Simulation summary

optB88-vdW gives SrNbNO$_2$ (Ima2, no. 46) a calculated widest gap near the Fermi level of 1.575 eV and a calculated gap between filled and empty levels of 1.575 eV. As measured, SrNbNO2 (perovskite, I4/mcm) has a band gap of 1.8 eV (powder, UV-vis diffuse reflectance spectroscopy). HISS predicts that a (1 0 0)-oriented surface of W$_2$Al$_5$ (P4/mbm, no. 127) (18.2 Å thick film) has a density of states within about 0.2 eV of the Fermi level of 0.322 states/eV per atom.